Calculated properties

Crystal	Symmetry	System	Theory	Remark	Result	observed
AgAlS2	No. 156	[0001] axis strained uniaxially by -0.75%	PBEsol	-	c33 200.2 GPa; c44 22.63 GPa; elastic strain energy 0.517 meV atom⁻¹; uniaxial tensile stress (negative in compression) -1.203 GPa; Poisson's ratio νH in the Hill approximation 0.332; polycrystalline longitudinal sound velocity 5.405 km/s	-
KN3	No. 166	-	PBEsol	-	volume per atom 20.2 Å^3/atom	KN3 (I4/mcm): volume = 16.62 Å³/atom (diffraction)
ordered Hf0.5Ti0.5B	No. 123	-	LDA	-	E_form -0.32 eV per atom	-
ordered Zn0.25Cd0.75Se	No. 215	-	LDA	doubtful: it includes the strain energy of another functional's geometry	ΔH_mix relative to ZnSe (F-43m) and CdSe (F-43m) 7.925 meV atom⁻¹	-